PBEsol gives TaFeRhZn intermetallic in F4̄3m a volume per atom of 13 Å³ per atom.
Stillinger-Weber (force field) gives Cd4HgS3Se2 in R3m a volume per atom of 26 Å³ per atom.
HSE06 gives CrPdAu₂ intermetallic in P4/mmm a volume per atom of 16 Å³ per atom.
HSE06 gives Y₄SiPSe₂ in P2/m a volume per atom of 24 Å³ per atom.
LAK predicts that AlIn2GaN4 in I-4 has a volume per atom of 13 Å³ per atom.
PET-MAD-S 1.6+D3(BJ) (machine-learned potential) gives InSbSe in Pm a volume per atom of 33 Å³ per atom.
SevenNet-0 (machine-learned potential) predicts that TiVO₄ (titanium vanadium oxide) in Pmc2₁ has a volume per atom of 17 Å³ per atom.
r2SCAN+SOC predicts that Pt₃Pd₂ intermetallic in I4/mmm has a volume per atom of 15 Å³ per atom.
LDA gives InGaS₃ (indium gallium sulfide) in Cc a volume per atom of 22 Å³ per atom.
SevenNet-l3i5+D3(BJ) (machine-learned potential) gives Rb2ReI6 in Fm-3m (remark: not the ground state) a volume per atom of 39 Å³ per atom.
MACE-MPA-0 (machine-learned potential) gives YAl intermetallic in Cmcm a volume per atom of 24 Å³ per atom.
r2SCAN gives MnRe₃Al₂ intermetallic in Amm2 a volume per atom of 14 Å³ per atom.
PBEsol predicts that WRuCu₂ intermetallic in P4/mmm has a volume per atom of 13 Å³ per atom.
PET-MAD-S 1.6 (machine-learned potential) gives Ti₃Si₂Ge₄ in C2 a volume per atom of 15 Å³ per atom.
rev-vdW-DF2 predicts that Mo₄W₄SeSTe₁₄ in P1 has a volume per atom of 25 Å³ per atom.
PET-OMat-S (machine-learned potential) gives Y4SnSbSe2 in P2/m a volume per atom of 27 Å³ per atom.
r2SCAN+rVV10 gives Pt₂MoS₅Te in Cm a volume per atom of 21 Å³ per atom.
PET-MAD-S 1.6 (machine-learned potential) predicts that CuInSe₂ (copper indium selenide) in I4̄2m has a volume per atom of 26 Å³ per atom. In experiments on CuInSe2 (I-42d), the volume is 24.24 Å³/atom (diffraction).
HSE06 predicts that Ag₂GeS₃ in Cmc2₁ has a volume per atom of 23 Å³ per atom. In the lab, it shows a volume of 22.06 Å³/atom (diffraction).
PBEsol predicts that beta-TeO₃ has a volume per atom of 12 Å³ per atom. As measured, it has a volume of 11.35 Å³/atom (diffraction).
PBEsol predicts that BaPt₂In intermetallic in P6₃/mmc has a volume per atom of 25 Å³ per atom.
SevenNet-0 (machine-learned potential) gives Cr₂Cu₂Ba₂TeS₅ in Pm a volume per atom of 22 Å³ per atom.
r2SCAN+SOC gives Ti₂TaMo₂ intermetallic in R3̄m a volume per atom of 16 Å³ per atom.
r2SCAN predicts that MgLaPd intermetallic in P6̄2m has a volume per atom of 24 Å³ per atom.
r2SCAN predicts that MgCdY₂As₂O₂ in P4̄m2 has a volume per atom of 19 Å³ per atom.
r2SCAN predicts that La₃Al₃Si (lanthanum aluminum silicide) in Imm2 has a volume per atom of 27 Å³ per atom.
HSE06 predicts that Y₂Ti₂Ga₂B (yttrium titanium gallium boride) in C2/m has a volume per atom of 20 Å³ per atom.
r2SCAN gives MnRuRh₂Ga₂ intermetallic in Cm a volume per atom of 14 Å³ per atom.
PBEsol gives BaPtBi intermetallic in P6₃/mmc a volume per atom of 31 Å³ per atom.
PBEsol predicts that BaHfP₂ (barium hafnium phosphide) in C2/m has a volume per atom of 24 Å³ per atom.
MACE-MPA-0 (machine-learned potential) predicts that Fe₂Co intermetallic in P3̄m1 has a volume per atom of 12 Å³ per atom.
PBEsol predicts that Ca4PdPt3In2 in P1 has a volume per atom of 22 Å³ per atom.